According to PBE, TaO<sub>2</sub>(ClO<sub>2</sub>) (P2<sub>1</sub>) has a formation enthalpy of -1.48 eV atom⁻¹.
According to r²SCAN, LiOs2Be7Si2 (R3m) has a volume per atom of 9.2 A^3/atom.
At the r²SCAN level, Ti<sub>2</sub>Fe<sub>3</sub>Sb<sub>2</sub> (R3m) shows a volume per atom of 15.2 A^3/atom.
According to r²SCAN, BaMg<sub>2</sub>Au<sub>4</sub> (I4/mmm) has a formation enthalpy of -0.63 eV atom⁻¹.
At the r²SCAN level, trigonal BaSi2 (P-3m1) shows a magnetization M of 0.00 μ_B/atom.
At the HSE06 level, ferroelectric NaNO<sub>2</sub> shows a calculated band gap of 4.40 eV. In experiments on it, the optical gap is 3.14 eV (single crystal, 298 K, approximate, optical absorption edge).
At the PBEsol, quasi-harmonic to first order level, HoZn<sub>2</sub> (Imma) shows a linear thermal expansivity α averaged from 300 K to 1000 K using the PBEsol functional of 15.5 ×10⁻⁶ K⁻¹, a direction-averaged linear CTE at 300 K from PBEsol of 15.1 ×10⁻⁶ K⁻¹ and an average Grüneisen parameter at 300 K (PBEsol) of 1.59.
At the r²SCAN level, NaYS<sub>2</sub> (R-3m) shows a calculated density of 3.23 g cm⁻³, a decomposition energy ΔE<sub>d</sub> (compound minus competing phases) of -163 meV atom⁻¹ and a cohesive energy E<sub>c</sub> of 4.92 eV atom⁻¹.
According to r²SCAN, Sr<sub>3</sub>Be<sub>2</sub>P<sub>2</sub>F<sub>4</sub> (I4/mmm) has a decomposition energy ΔE<sub>d</sub> (compound minus competing phases) of 0 meV atom⁻¹.
According to HSE06+D3, YSbBr<sub>3</sub>Cl<sub>3</sub> (R3) has a calculated band gap of 4.26 eV.
According to r²SCAN+U, MnF<sub>4</sub> (P4<sub>3</sub>32) has a calculated smallest direct band-gap energy E<sub>g</sub>,dir of 2.63 eV.
According to r²SCAN+U, Li<sub>2</sub>CrO<sub>3</sub> (Immm) has a C<sub>V</sub>/V (r2SCAN+U, harmonic, T = 298 K) of 3.77 MJ/(m³·K).
According to LDA, KTaMoO6 (Cmm2) has a magnetization M of 0.00 μ_B/atom.
According to r²SCAN+rVV10, TlTa2Te4 (R-3m) (remark: the magnetic order is undecided) has a magnetization M of 0.00 μ_B/atom.
According to r²SCAN+rVV10, YCoC<sub>2</sub> (Amm2) has a formation enthalpy of -0.40 eV atom⁻¹.
According to r²SCAN+rVV10, ordered Hg<sub>0.25</sub>Zn<sub>0.75</sub>O (I-4m2) has a calculated band gap of 1.05 eV.
At the r²SCAN level, Ba<sub>2</sub>MoO<sub>5</sub> (P2<sub>1</sub>/c) shows a calculated density of 4.75 g cm⁻³, a decomposition energy ΔE<sub>d</sub> (compound minus competing phases) of 70 meV atom⁻¹ and a cohesive energy E<sub>c</sub> of 5.74 eV atom⁻¹.
At the r²SCAN+rVV10 level, La<sub>2</sub>Th<sub>2</sub>TlSb<sub>3</sub> (P4/mmm) shows a calculated band gap of 0.00 eV.
At the r²SCAN level, SiP (F-43m) shows a magnetization M of 0.00 μ_B/atom.
According to r²SCAN, Pd<sub>2</sub>Cd<sub>5</sub>Ga (I4/mcm) has a volume per atom of 18.8 A^3/atom.
At the PBEsol, Reuss's bound at 300 K level, TaH<sub>2</sub> (Fm-3m) shows a PBEsol Reuss bulk modulus K<sub>R</sub> at 300 K of 192 GPa.
According to r²SCAN+rVV10 with independent particles and HSE06's gap, at 589 nm, TiP<sub>2</sub>Se<sub>2</sub>S<sub>4</sub> (Fdd2) (gap: HSE06, wavelength: 589, thickness: 500) has a n at 589 nm (for ħω < direct E<sub>g</sub>) of 3.23 and a Δn at 589 nm (for hν < direct E<sub>g</sub>) of 0.766.
At the LDA against the same mixture level, NdTbO<sub>3</sub> (P3m1) (compare: mixture) shows a ΔE<sub>LDA</sub> vs. competing-phase mixture of 11 meV atom⁻¹.
At the phonons alone in PBEsol, at 300 K level, Ti<sub>3</sub>SnB<sub>4</sub> (P-6m2) shows an electron mean free path at 300 K of 17.1 nm.
According to r²SCAN+rVV10, SiB<sub>4</sub>S<sub>4</sub> (I-4) has a calculated density of 2.79 g cm⁻³ and a cohesive energy E<sub>c</sub> of 5.03 eV atom⁻¹.
At the r²SCAN+rVV10 level, KC<sub>8</sub> (R3m) shows a formation enthalpy of -0.04 eV atom⁻¹. Experimentally, KC8 (Fddd) has a formation enthalpy of -7.8 kcal/mol (298 K).
According to r²SCAN+rVV10 with independent particles and HSE06's gap, where absorption reaches 1 per μm, InGaS3 (Cmc21) (remark: by direct transitions alone, 0.21 eV above the indirect gap) has a photon energy at α = 1 × 10⁴ cm⁻¹ of 2.98 eV.
At the r²SCAN+rVV10 level, BaMgBi2 (I4/mmm) shows a smallest principal value of ħω_p of 0.24 eV, a solar absorptivity of a planar surface of 55 %, a −ε<sub>1</sub>/ε<sub>2</sub> at 633 nm of 0.00 and a R(633 nm) of 24 %.
According to r²SCAN+rVV10, SiC (P-6m2) has a volume per atom of 10.5 A^3/atom. In experiments on SiC (R3m), the volume is 10.35 Å³/atom (diffraction).
At the r²SCAN level, Al<sub>3</sub>BS<sub>6</sub> (Cm) shows a calculated density of 2.06 g cm⁻³ and a cohesive energy E<sub>c</sub> of 4.41 eV atom⁻¹.
At the G0W0 from r²SCAN (with r²SCAN's spin-orbit coupling added) level, RbCl3 (Pa-3) shows a calculated lowest direct G₀W₀ quasiparticle gap including SOC of 5.88 eV and a calculated offset of the smallest direct gap above the band gap in G0W0 with SOC of 0.05 eV.
According to G0W0 with spin-orbit coupling, CsNaO (P2<sub>1</sub>/c) has a calculated band gap of 3.35 eV.